| Formula | Symmetry | System | Theory | Remark | Result | experimental value |
|---|---|---|---|---|---|---|
| wurtzite ZnTe | P63mc | +2% uniaxial strain along [11-20] | r²SCAN | - | calculated smallest direct gap 1.752 eV | ZnTe (P63mc): band gap = 2.3 eV (nanostructure, micro-photoluminescence of single nanowires at room temperature) |
| Sc2Co2Zn | Immm | - | GGA-PBEsol | - | volume 15.1 Å³ per atom | - |
| SrHgGeSe4 | Ama2 | - | r²SCAN | - | mean electron effective mass 0.47 electron masses | - |
| W2Ru5Ni | Amm2 | - | HSE | - | calculated band gap 0.00 eV | - |
| C4H6O2 | P21/c | - | r²SCAN+D4 | doubtful: the cell isn't fully relaxed | hole mass (harmonic mean over directions) 4.722 m_e | - |
| C2N4O4Te3 | C2/c | +1.2% uniaxial strain along [010] | rVV10 | doubtful: the cell isn't fully relaxed | volume 17.5 Å³ per atom | - |
| Ba2Au4InSi3 | P-4m2 | - | LAK | - | formation energy -0.38 eV per atom | - |
| C14H16Cl2N2O6 | P-1 | at 2 GPa | r²SCAN+D3(BJ)-ATM | - | volume 8.5 Å³ per atom | C14H16Cl2N2O6 (P-1) at ambient pressure: volume = 9.91 Å³/atom (180 K, diffraction) |
| PdNi3Au3In5 | P3m1 | - | HSE | - | calculated band gap 0.00 eV | - |
| PbAt2 | R-3m | - | r²SCAN+rVV10+SOC | doubtful: it includes the strain energy of another functional's geometry | formation energy -0.41 eV per atom | - |
| C5H8F4N2O | C2/c | +0.75% biaxial strain in the (001) plane | rVV10 | doubtful | mean electron effective mass 3.03 electron masses | - |
| Rh2AuGe | Fm-3m | on the lattice of Rh2CuGe | GGA-PBEsol | - | density of states within about 0.2 eV of the Fermi level 0.506 states/eV per atom; mean Fermi velocity 4.195 10⁵ m/s; shear modulus (Hill average) 36.10 GPa; Young's modulus (Hill average) 105.1 GPa; elastic constant C11 440.6 GPa; elastic constant C12 371.4 GPa | - |
| HfSn4S4Se6 | P3m1 | +1% biaxial strain in the (0001) plane | HSE06+D3(BJ) | - | onset of strong absorption (10 per μm) 2.449 eV; reflectance at 589 nm 29.55 %; refractive index at 589 nm 3.376; extinction coefficient at 589 nm 0.142; refractive index at 193 nm 2.543; extinction coefficient at 193 nm 2.315 | - |
| Sr2Co2GeSi | P4mm | on the lattice of Sr2Rh2GeSi | r²SCAN | - | reflectance at 589 nm 36.64 %; refractive index at 589 nm 1.836; extinction coefficient at 589 nm 1.883; refractive index at 193 nm 1.496; extinction coefficient at 193 nm 1.297 | - |
| TiW3C2N2 | P3m1 | - | r²SCAN | - | density 13.19 g/cm³; mean distance to the nearest neighbour 2.163 Å; lattice constant a 2.888 Å; lattice constant c 11.35 Å; mean distance from the Ti site to its 6 nearest neighbours 2.195 Å | - |
| Na2ScCoO4 | P2/m | - | r²SCAN | doubtful | mean electron effective mass 1.10 electron masses | - |